PET-OMAD-S+D3(BJ) (machine-learned potential) run on InBNP in P3m1, #156, 5 GPa (remark: without LO-TO splitting) finished: top zone-centre optical mode = 948 cm-1
DFT-LDA run on BaPb2Bi2 in P-3m1 (remark: without LO-TO splitting) finished: top zone-centre optical mode = 86 cm-1
GFN1-xTB (tight binding) run on 1T-NbSe2 in P-3m1 (remark: without LO-TO splitting) finished: top zone-centre optical mode = 274 cm-1
GGA-PBEsol run on anatase TiO2, +2% [110] uniaxial strain, lateral dimensions fixed (remark: without LO-TO splitting) finished: top zone-centre optical mode = 599 cm-1; vs experiment: unstrained TiO2 (anatase, I41/amd): highest zone-centre phonon 639 cm⁻¹ (powder, Raman)
GGA-PBEsol run on ordered Ga0.5Al0.5P in P-4m2, #115 (remark: without LO-TO splitting) finished: top zone-centre optical mode = 435 cm-1
MACE-MPA-0 (machine-learned potential) run on AlScLa2O6 in P4/mmm, #123 (remark: without LO-TO splitting) finished: top zone-centre optical mode = 711 cm-1
GGA-PBE run on NiAs2 in C2/c, +3% uniaxial strain along [001], other dimensions held (remark: without LO-TO splitting) finished: top zone-centre optical mode = 288 cm-1
PET-MAD-S 1.6 (machine-learned potential) run on ordered Sc0.8Ga0.2N in R-3m, #166 (remark: without LO-TO splitting) finished: top zone-centre optical mode = 693 cm-1
MACE-MPA-0 (machine-learned potential) run on Mg2PCl in R3m, #160, +1.2% isotropic strain within the (0001) plane (remark: without LO-TO splitting) finished: top zone-centre optical mode = 371 cm-1
PET-OMAD-S (machine-learned potential) run on In3Ga2N3As2 in Imm2 (remark: without LO-TO splitting) finished: top zone-centre optical mode = 520 cm-1
MACE-MPA-0 (machine-learned potential) run on Al2GaAsSb2 in Cm, #8 (remark: without LO-TO splitting) finished: top zone-centre optical mode = 309 cm-1
GGA-PBEsol run on AlSrSi in P-6m2, #187 (remark: without LO-TO splitting) finished: top zone-centre optical mode = 432 cm-1